We ran LDA on LiLuNiSn (F-43m) (remark: without LO-TO splitting) and found that its highest-frequency Γ mode without LO–TO splitting is 392 cm⁻¹. We ran SevenNet-0 (machine-learned potential) on GaLiSSe (I212121) (remark: without LO-TO splitting) and found that its highest-frequency Γ mode without LO–TO splitting is 296 cm⁻¹. We ran HSE06 on ordered CdS0.25Se0.5Te0.25 (P-4m2) (remark: without LO-TO splitting) and found that its highest-frequency Γ mode without LO–TO splitting is 250 cm⁻¹. When GaHgSe2 (R-3m) is calculated with vdW-DF-C09 (remark: without LO-TO splitting), the highest-frequency Γ mode without LO–TO splitting is 173 cm⁻¹. When Cd2HfO4 (C2/m) is calculated with optB88-vdW (remark: without LO-TO splitting), the highest-frequency Γ mode without LO–TO splitting is 662 cm⁻¹. We ran MACE-MPA-0 (machine-learned potential) on ordered PbS0.4Se0.4Te0.2 (R3m) (+2% uniaxial strain along [0001], other dimensions held) (remark: without LO-TO splitting) and found that its highest-frequency Γ mode without LO–TO splitting is 233 cm⁻¹. We ran PET-OMat-S (machine-learned potential) on Al8Ir2RhTi (P4/mmm) (remark: without LO-TO splitting) and found that its highest-frequency Γ mode without LO–TO splitting is 403 cm⁻¹. We ran PET-OMAD-S+D3(BJ) (machine-learned potential) on GaAlSeS (P3m1) (remark: without LO-TO splitting) and found that its highest-frequency Γ mode without LO–TO splitting is 433 cm⁻¹. We ran r2SCAN on B4Ca2Co4NO (Cmmm) (-2.4% uniaxial strain along [100]) (remark: without LO-TO splitting) and found that its highest-frequency Γ mode without LO–TO splitting is 1149 cm⁻¹. When Cs3O8Ta (I-42m) is calculated with PET-OMAD-S (machine-learned potential) (remark: without LO-TO splitting), the highest-frequency Γ mode without LO–TO splitting is 882 cm⁻¹. In experiments on Cs3O8Ta (I-42m), the highest zone-centre phonon is 830 cm⁻¹ (powder, room-temperature Raman). We ran HSE06 on CoLaY (Immm) (remark: without LO-TO splitting) and found that its highest-frequency Γ mode without LO–TO splitting is 181 cm⁻¹. We ran PET-OMat-S (machine-learned potential) on hcp cobalt (remark: without LO-TO splitting) and found that its highest-frequency Γ mode without LO–TO splitting is 264 cm⁻¹. We ran PBEsol on NbPdS2 (P-6m2) (remark: without LO-TO splitting) and found that its highest-frequency Γ mode without LO–TO splitting is 504 cm⁻¹. When AuPSr2 (R3m) is calculated with BLYP (remark: without LO-TO splitting), the highest-frequency Γ mode without LO–TO splitting is 212 cm⁻¹. When CuPSe (Pnma) is calculated with PBEsol (remark: without LO-TO splitting), the highest-frequency Γ mode without LO–TO splitting is 416 cm⁻¹. When BeZn2Te3 (Imm2) is calculated with BLYP+U (remark: without LO-TO splitting), the highest-frequency Γ mode without LO–TO splitting is 399 cm⁻¹. When B2BaO6Y (R-3) is calculated with SevenNet-0 (machine-learned potential) (remark: without LO-TO splitting), the highest-frequency Γ mode without LO–TO splitting is 1074 cm⁻¹. We ran PET-OMat-S (machine-learned potential) on Al3NbRh2 (P4/mmm) (remark: without LO-TO splitting) and found that its highest-frequency Γ mode without LO–TO splitting is 373 cm⁻¹. When BiS2Ti (P-6m2) (+5.4% shear strain between [11-20] and [0001]) is calculated with LDA (remark: without LO-TO splitting), the highest-frequency Γ mode without LO–TO splitting is 426 cm⁻¹. When KClF2 (R-3m) is calculated with PET-MAD-S 1.6 (machine-learned potential) (remark: without LO-TO splitting), the highest-frequency Γ mode without LO–TO splitting is 446 cm⁻¹. We ran PBEsol on BaLaPd2P2 (P-3m1) (at 6 GPa) (remark: without LO-TO splitting) and found that its highest-frequency Γ mode without LO–TO splitting is 324 cm⁻¹. When Li2CaOS (P4/mmm) is calculated with SevenNet-l3i5 (machine-learned potential) (remark: without LO-TO splitting), the highest-frequency Γ mode without LO–TO splitting is 473 cm⁻¹. We ran MACE-MPA-0 (machine-learned potential) on InAlBi2 (Pmmn) (on the lattice of InAlSb2) (remark: without LO-TO splitting) and found that its highest-frequency Γ mode without LO–TO splitting is 234 cm⁻¹. We ran MACE-MPA-0 (machine-learned potential) on Cu2CdGeSe3Te (Cm) (+0.5% uniaxial strain along [010]) (remark: without LO-TO splitting) and found that its highest-frequency Γ mode without LO–TO splitting is 224 cm⁻¹. When gamma-TiAl (P4/mmm) is calculated with HISS (remark: without LO-TO splitting), the highest-frequency Γ mode without LO–TO splitting is 307 cm⁻¹. We ran r2SCAN on As2BaTi (P63/mmc) (remark: without LO-TO splitting) and found that its highest-frequency Γ mode without LO–TO splitting is 256 cm⁻¹. We ran PBEsol on In2P2S2Te5Se (P1) (remark: without LO-TO splitting) and found that its highest-frequency Γ mode without LO–TO splitting is 505 cm⁻¹. We ran rev-vdW-DF2 on Ca3GaN (Pm-3m) (remark: without LO-TO splitting) and found that its highest-frequency Γ mode without LO–TO splitting is 306 cm⁻¹. When Nb2S (P4/nmm) is calculated with BEEF-vdW (remark: without LO-TO splitting), the highest-frequency Γ mode without LO–TO splitting is 301 cm⁻¹. When LaCo2Ga2B (P4/mmm) (+3.38% shear strain between [100] and [001]) is calculated with PBEsol (remark: without LO-TO splitting), the highest-frequency Γ mode without LO–TO splitting is 560 cm⁻¹. When ordered Ga0.5Al0.5BP2 (Cm) is calculated with r2SCAN (remark: without LO-TO splitting), the highest-frequency Γ mode without LO–TO splitting is 710 cm⁻¹. We ran HSE06 on AgCdLaSb2 (P3m1) (remark: without LO-TO splitting) and found that its highest-frequency Γ mode without LO–TO splitting is 141 cm⁻¹.